Computed values

Crystal  Symmetry  System  observed  Functional  Remark  Result
Ge5Si11  Cm  Ge vacancy, site 2a at 0.87 0 0.06, in the growth that favours it most  -  r2SCAN with HSE06 band edges  -  energy of defect formation with the Fermi level at the gap centre 3.24 eV
(101)-oriented CoC8O4F4·4H2O surface  P-1  H (out of OH) termination above O (out of OH) and H, from the bulk band edges  -  HSE  -  valence band maximum below the vacuum level 6.50 eV
SbAsO3  P2_1/c  -  -  r2SCAN+rVV10  -  electron affinity EEA of the free-standing monolayer 1.78 eV; geometric thickness of one layer (without vdW radii) 4.13 Å; repeat distance per layer in the bulk 6.50 Å; shortest interlayer contact 3.18 Å
BiCdS2Br  C2/m  cadmium-site vacancy (V_{Cd}), site 2a at 0 0 0  -  HSE  further charges may be stable  (4+/2+) charge transition level above the VBM 0.53 eV; (4+/2+) charge transition level below the CBM 2.05 eV; (2+/0) charge transition level above the VBM 0.98 eV; (2+/0) charge transition level below the CBM 1.60 eV; (0/2−) charge transition level above the VBM 1.00 eV; (0/2−) charge transition level below the CBM 1.58 eV
(0001)-oriented PdTe2 surface  P-3m1  Te termination above Pd  -  r2SCAN+rVV10  -  surface energy σ 0.36 J m⁻²
(0001)-oriented 3R-MoS2 surface  R3m  S termination above Mo, from the bulk band edges  MoS2 (2H monolayer, P63/mmc): ionisation energy = 6.02 eV (monolayer, UPS)  r2SCAN+rVV10  -  valence band maximum below the vacuum level 5.37 eV
Ba3SiO5  I4/mcm  Si vacancy  -  HSE  -  (2−/4−) charge transition level above the VBM 1.89 eV; (2−/4−) charge transition level below the CBM 3.12 eV
(10-11)-oriented ordered Zr0.5Ti0.5N surface  R-3m  half a plane of Zr termination above N  -  r²SCAN  -  mean in-plane tensile surface stress 1.6 N/m
Ca2PdO4  Pbam  calcium-site vacancy (V_{Ca})  -  r2SCAN with HSE06 band edges  -  300 K emission peak width (FWHM) for capture of a CBM electron by the -1 charge state 0.44 eV
(010)-oriented Zn2SiO4 surface  Pbca  O termination above Zn, from the bulk band edges  -  r²SCAN  -  CBM depth below vacuum 4.67 eV
La3AgSnS7  P63  (11-20) surface, ending in half a plane of Ag2Sn2S2 over 2 S  -  r²SCAN  -  energy of occupied surface states above the valence band maximum 0.43 eV; mean in-plane tensile surface stress 1.2 N/m
(100)-oriented CoTi2S4 surface  C2/m  half a plane of Co termination above 2 S  -  r²SCAN  -  work function 3.98 eV